The (010) surface of Zr8N2O [C2/m] (3.8 Å film) was studied in r2SCAN+rVV10, where its average DOS within approximately ±0.2 eV of the Fermi level equals 0.914 states/eV per atom.
The point defect Ti_Mo in triclinic MoW3V3 [P-1, #2] (1 in 4) was studied in BEEF-vdW, where its average DOS within approximately ±0.4 eV of the Fermi level equals 0.898 states/eV per atom.
Within DFT (PBEsol), LiSbS [P21/m] is found to have an average volume per atom of 22.6 A^3/atom.
Within HSE06 hybrid DFT, a trigonal Sn6CuAu5(11-20) slab [P-31m, #162] (3.7 Å film) (remark: doubtful: it includes the strain energy of another functional's geometry) is found to have a γ_surf of 0.51 J/m2.
Within WC, the (010) surface of Pt3Ni4 [Immm] (8.9 Å film) is found to have a work function of 4.87 eV.
Within r2SCAN meta-GGA, the point defect Al_Fe× (site 2 of 2) in monoclinic Al4Fe8U [C2/m, #12] (26-atom cell) (remark: doubtful) is found to have an average DOS within approximately ±0.4 eV of the Fermi level of 0.605 states/eV per atom, a spin polarization near the Fermi level of -27.94 %, a net magnetic moment of the simulation cell (spin only) of 25.09 Bohr magnetons and a largest local magnetic moment (spin contribution) of 2.746 Bohr magnetons.
The point defect Cl_Se (site 4 of 6) in trigonal Pt5Se6Te4 [P3m1, #156] (1 in 18) was studied in r2SCAN+D3(BJ), where its length of lattice vector a equals 3.874 Å, its c equals 25.67 Å, its ⟨d⟩ from the doped site to its 3 NNs equals 2.653 Å and its volumetric strain based on volume per atom equals 0.274 %.
Within PET-OMat-S (machine-learned potential), the point defect v_Se× (3-fold site) in cubic Cr4GeSe8 [F-43m, #216] (26-atom cell, from the pure elements) is found to have an energy of formation of 1.93 eV.
a monoclinic sodium nickel oxide(100) slab (10.0 Å film) was studied in DFT (PBEsol), where its work function equals 5.18 eV.
a hexagonal Ni3Co(11-20) slab [P-6m2, #187] (6.1 Å film) was studied in DFT (PBEsol), where its work function equals 4.61 eV.
Within GW (G0W0@PBEsol), S substituting for O (site 1 of 3) in Sr2SnO4 [P42/ncm] (1 in 16) is found to have a calculated largest spacing between adjacent energy levels near the Fermi level of 3.733 eV and a calculated energy gap between occupied and unoccupied states of 3.733 eV. Experiment gives undoped Sr2SnO4 (Cmce) an optical gap of 4.6 eV (roughly, at an unstated temperature, by optical absorption).
orthorhombic NiMoP [Pnma, #62] was studied in vdW-DF2 (remark: doubtful: it includes the strain energy of another functional's geometry), where its formation energy equals -0.17 eV/atom.
Within DFT (PBEsol), a tetragonal AlCo8(100) slab [I4/mmm, #139] (11.1 Å film) is found to have a net spin moment of 1.36 Bohr magnetons per atom.
a monoclinic Cr2Ti2C3(110) slab [C2/m, #12] (11.3 Å film) was studied in r2SCAN meta-GGA, where its calculated energy gap equals 0.00 eV.
Within HSE06 hybrid DFT, rhombohedral InAg3Au [R3m, #160] is found to have a calculated energy gap of 0.00 eV.
Within DFT (PBEsol), the point defect Sb_Si in orthorhombic Au2BaSiSe4 [I222, #23] (1 in 4) is found to have a ΔE_sub of 1.59 eV.
an orthorhombic triiron boride(010) slab [Pnma, #62] (9.8 Å film) was studied in HSE06 hybrid DFT, where its net spin moment equals 2.03 Bohr magnetons per atom.
Within optB88-vdW, a monoclinic zirconium ditelluride(010) slab [C2/m, #12] (3.9 Å film) is found to have a calculated energy gap of 0.42 eV.
Within r2SCAN meta-GGA, orthorhombic Sr5Ba3S8 [Amm2, #38] is found to have an average volume per atom of 29.6 A^3/atom.
Within HSE06 hybrid DFT, a rhombohedral AlAg6(0001) slab [R-3, #148] (11.6 Å film) is found to have a calculated energy gap of 0.00 eV.
Within r2SCAN meta-GGA, monoclinic Pd4ZrHf3Ge4 [Pm, #6] is found to have a D_calc of 11.03 g/cm^3, a mean nearest-neighbour distance of 2.607 Å, a length of lattice vector a of 6.664 Å, a b lattice parameter of 3.940 Å, a c of 7.704 Å and a lattice angle β of the conventional cell of 90.04 °.
Within r2SCAN meta-GGA, an orthorhombic HgCd3O4(010) slab [Pmn2_1, #31] (12.7 Å film) is found to have a mean nearest-neighbour distance of 2.147 Å, a slab thickness d between the centres of the outermost atoms of 10.79 Å and a shortest nearest-neighbor distance of 2.084 Å.
an orthorhombic CdCaBaAs2(110) slab [Cmc2_1, #36] (8.6 Å film) was studied in r2SCAN meta-GGA, where its CBM depth below vacuum equals 2.04 eV.
Within HSE06 hybrid DFT, the point defect Au_Hg in monoclinic Ga2HgS2Se2 [C2, #5] (1 in 5) is found to have a calculated largest spacing between adjacent energy levels near the Fermi level of 0.954 eV, a calculated energy gap between occupied and unoccupied states of 0.573 eV, a net magnetic moment of the simulation cell (spin only) of 1 Bohr magnetons and a largest local magnetic moment (spin contribution) of 0.270 Bohr magnetons.
Within DFT (PBEsol), CdTa2O6 [C2/m] is found to have an average volume per atom of 13.3 A^3/atom.
Within DFT (PBEsol), the point defect Li_Zn in trigonal Ga2Zn2MgBa [P-3m1, #164] (1 in 18) is found to have a ΔE_sub of 0.16 eV.
Within HSE06 hybrid DFT, YZrTiNi9 [R3m] is found to have an average volume per atom of 13.0 A^3/atom.
The (100) surface of CaCoSi [P4/nmm] (9.7 Å film) was studied in DFT (PBEsol), where its work function equals 3.35 eV.
The point defect Bi_Te in 1T-titanium ditelluride [P-3m1, #164] (1 in 18) was studied in vdW-DF-cx, where its average DOS within approximately ±0.4 eV of the Fermi level equals 0.535 states/eV per atom.
Within r2SCAN meta-GGA, orthorhombic Al12CoMn [Amm2, #38] is found to have a length of lattice vector a of 8.679 Å, a b lattice parameter of 7.399 Å and a c of 6.436 Å.
Within DFT (PBEsol), monoclinic In2BaO4 [P2_1/m, #11] is found to have a median optical transition energy of 7.748 eV.
Within optB88-vdW, a 2D sheet of monoclinic PtSn4S8Se2 [Cm, #8] (1 layer) is found to have a CBM depth below vacuum of 5.40 eV.